According to HSE06, Sr2IrO4 in P2/m has a largest spin moment on one atom of 0.529 μB. As measured, Sr2IrO4 (tetragonal layered perovskite, I41/acd) has an ordered moment of 0.36 μB (single crystal, for Ir, single-crystal neutron scattering). According to r²SCAN, Sn₂CoMn in P6/mmm (parallel magnetic moments) (remark: doubtful: the run may have ended in a false, metastable or unconverged electronic or spin state) has a largest spin moment on one atom of 2.922 μB.